Computed values

| crystal | symmetry | theory | remark | result | measured |
|---|---|---|---|---|---|
| cubic BaZrO3 | Pm-3m | DFT-HSE06 | - | electronic dielectric constant 4.24; index of refraction 2.06; linear birefringence 0.000; sub-gap reflectivity R 0.120; αel 9.22 Å³ per formula unit | electronic permittivity = 4 |
| Bi2Ba4O | I4/mmm, tetragonal | r2SCAN and r2SCAN+rVV10 | has imaginary modes | electronic dielectric constant 8.93; index of refraction 2.99; linear birefringence 0.158; sub-gap reflectivity R 0.249; αel 44.7 Å³ per formula unit; frequency of the highest polar LO mode 244 cm-1 | - |
| FeTa3P6O24 | R3, rhombohedral | DFT-HSE06 | - | electronic dielectric constant 2.97; index of refraction 1.72; linear birefringence 0.027; sub-gap reflectivity R 0.071; αel 45.4 Å³ per formula unit | - |
| Li3BN2 | P21/c | DFT-HSE06 | - | electronic dielectric constant 3.49; index of refraction 1.87; linear birefringence 0.150; sub-gap reflectivity R 0.092; αel 6.03 Å³ per formula unit | - |
| K2CN2 | C2/m, monoclinic | DFT-HSE06 | - | electronic dielectric constant 2.58; index of refraction 1.60; linear birefringence 0.263; sub-gap reflectivity R 0.054; αel 7.36 Å³ per formula unit | - |
| wurtzite CdS | P63mc, hexagonal | r2SCAN and r2SCAN+rVV10 | - | electronic dielectric constant 5.39; phonon contribution to the static permittivity 3.33; index of refraction 2.32; linear birefringence 0.014; sub-gap reflectivity R 0.158; αel 7.10 Å³ per formula unit | electronic permittivity = 5.2, refractive index = 2.34 (single crystal, typical approximate value), size of the birefringence = 0.023 (cadmium yellow pigment) |
| SbAs3Se6 | P21/m, monoclinic | r2SCAN and r2SCAN+rVV10 | - | electronic dielectric constant 15.6; phonon contribution to the static permittivity 54.7; index of refraction 3.95; linear birefringence 1.339; sub-gap reflectivity R 0.355; αel 50.8 Å³ per formula unit | - |
| SnCa2O4 | Cmce, orthorhombic | DFT-HSE06 | - | electronic dielectric constant 3.44; index of refraction 1.86; linear birefringence 0.034; sub-gap reflectivity R 0.090; αel 10.2 Å³ per formula unit | - |
| Pb8CdB6O18 | R-3, rhombohedral | DFT-HSE06 | - | electronic dielectric constant 3.80; index of refraction 1.95; linear birefringence 0.135; sub-gap reflectivity R 0.104; αel 58.6 Å³ per formula unit | - |
| SnS | Cmc21, orthorhombic | r2SCAN and r2SCAN+rVV10 | - | electronic dielectric constant 12.0; phonon contribution to the static permittivity 16.8; index of refraction 3.46; linear birefringence 0.164; sub-gap reflectivity R 0.304; αel 9.26 Å³ per formula unit | SnS (Pnma): electronic permittivity = 19 (single crystal, along b, 300 K, oscillator fit to polarised far-infrared reflectivity); SnS (orthorhombic): refractive index = 3.6 (single crystal, infrared, extrapolated to zero wavelength, excluding lattice and free-carrier parts, infrared reflection) |
| BaSrBiSbO6 | R3 | DFT-r2SCAN | - | electronic dielectric constant 4.76; phonon contribution to the static permittivity 25.4; index of refraction 2.18; linear birefringence 0.067; sub-gap reflectivity R 0.138; αel 20.3 Å³ per formula unit | - |
| TbRbS2 | R-3m, rhombohedral | DFT-HSE06 | - | electronic dielectric constant 4.37; index of refraction 2.09; linear birefringence 0.198; sub-gap reflectivity R 0.125; αel 13.7 Å³ per formula unit | - |
| K2Li3FeO4 | P21/c | r2SCAN+U and HSE06 | - | electronic dielectric constant 2.97; phonon contribution to the static permittivity 6.04; index of refraction 1.72; linear birefringence 0.014; sub-gap reflectivity R 0.071; αel 11.7 Å³ per formula unit | - |
| ReCs2Cl6 | Fm-3m, cubic | r2SCAN+rVV10 and HSE06 | - | electronic dielectric constant 3.01; phonon contribution to the static permittivity 1.93; index of refraction 1.74; linear birefringence 0.000; sub-gap reflectivity R 0.072; αel 25.2 Å³ per formula unit | - |
| AlYO3 | Pmc21, orthorhombic | DFT-r2SCAN | - | electronic dielectric constant 3.70; phonon contribution to the static permittivity 9.66; index of refraction 1.92; linear birefringence 0.046; sub-gap reflectivity R 0.100; αel 6.19 Å³ per formula unit | AlYO3 (Pnma): refractive index = 1.938 (at 589 nm), size of the birefringence = 0.017 (single crystal, at 589 nm); AlYO3 (orthorhombic distorted perovskite (Pbnm), Pnma): electronic permittivity = 3.677 (single crystal, along a, 300 K, spectroscopic ellipsometry) |
| SbPS | P1, triclinic | r2SCAN and r2SCAN+rVV10 | - | electronic dielectric constant 9.54; phonon contribution to the static permittivity 2.19; index of refraction 3.09; linear birefringence 0.355; sub-gap reflectivity R 0.261; αel 14.0 Å³ per formula unit | - |
| Ca4Ti3SnSi4O20 | P-1 | DFT-r2SCAN | - | electronic dielectric constant 3.82; phonon contribution to the static permittivity 16.7; index of refraction 1.95; linear birefringence 0.133; sub-gap reflectivity R 0.104; αel 43.3 Å³ per formula unit | - |
| AuKF4 | I4/mcm, tetragonal | DFT-r2SCAN | - | electronic dielectric constant 2.28; phonon contribution to the static permittivity 1.93; index of refraction 1.51; linear birefringence 0.043; sub-gap reflectivity R 0.041; αel 7.31 Å³ per formula unit | - |
| H-type La2Si2O7 | P-1 | DFT-r2SCAN | - | electronic dielectric constant 3.39; phonon contribution to the static permittivity 10.8; index of refraction 1.84; linear birefringence 0.035; sub-gap reflectivity R 0.088; αel 15.8 Å³ per formula unit | La2Si2O7 (phase not stated): refractive index = 1.762 (at 589 nm, greatest principal value) |
| YFeAs2O8 | I-4m2, tetragonal | r2SCAN+U and HSE06 | - | electronic dielectric constant 3.99; phonon contribution to the static permittivity 24.4; index of refraction 2.00; linear birefringence 0.202; sub-gap reflectivity R 0.111; αel 17.2 Å³ per formula unit | - |
| rhombohedral LiZr2P3O12 | - | DFT-r2SCAN | has imaginary modes | electronic dielectric constant 2.89; index of refraction 1.70; linear birefringence 0.010; sub-gap reflectivity R 0.067; αel 22.8 Å³ per formula unit; frequency of the highest polar LO mode 1244 cm-1 | - |
| Ba2C4O4N4 | P-1, triclinic | DFT-r2SCAN | - | electronic dielectric constant 3.05; phonon contribution to the static permittivity 5.32; index of refraction 1.75; linear birefringence 0.296; sub-gap reflectivity R 0.074; αel 18.7 Å³ per formula unit | - |
| AgAuF6 | P312 | DFT-r2SCAN | - | electronic dielectric constant 9.43; phonon contribution to the static permittivity 3.96; index of refraction 3.07; linear birefringence 0.635; sub-gap reflectivity R 0.259; αel 20.7 Å³ per formula unit | - |
| LaLiO2 | P21/c, monoclinic | DFT-r2SCAN | - | electronic dielectric constant 4.14; phonon contribution to the static permittivity 16.2; index of refraction 2.04; linear birefringence 0.022; sub-gap reflectivity R 0.116; αel 6.40 Å³ per formula unit | - |